Computed values

Within Boltzmann equation in r²SCAN, KScO2 [R-3m] is found to have a lattice thermal conductivity (κ_xx + κ_yy + κ_zz)/3 at 300 K in r2SCAN of 9.9 W/(m K), a κ_ph anisotropy ratio (max/min, 300 K, r2SCAN-BTE) of 1.58, a lowest directional κ_L at 300 K (r2SCAN, phonon BTE) of 7.18 W/(m K) and a mean phonon Γ/ω at 300 K (r2SCAN BTE) of 1.9 %.
Within Boltzmann equation in r²SCAN, NaZnP [P4/nmm] (temperature: 300) is found to have a lattice thermal conductivity (κ_xx + κ_yy + κ_zz)/3 at 300 K in r2SCAN of 3.14 W/(m K).
half-Heusler LiMgBi (temperature: 300) was studied in Boltzmann equation in r²SCAN, where its lattice thermal conductivity (κ_xx + κ_yy + κ_zz)/3 at 300 K in r2SCAN equals 7.14 W/(m K). When it is measured, the thermal conductivity is 5.2 W/(m K) (single crystal, 300 K, thermal transport on a homemade instrument).
LiAlGe [F-43m] was studied in Boltzmann equation in r²SCAN, where its lattice thermal conductivity (κ_xx + κ_yy + κ_zz)/3 at 300 K in r2SCAN equals 18.07 W/(m K).
lithium zinc phosphide (LiZnP) [P6₃mc] was studied in Boltzmann equation in r²SCAN, where its lattice thermal conductivity (κ_xx + κ_yy + κ_zz)/3 at 300 K in r2SCAN equals 5.48 W/(m K), its κ_ph anisotropy ratio (max/min, 300 K, r2SCAN-BTE) equals 1.01, its lowest directional κ_L at 300 K (r2SCAN, phonon BTE) equals 5.47 W/(m K) and its mean phonon Γ/ω at 300 K (r2SCAN BTE) equals 3.6 %.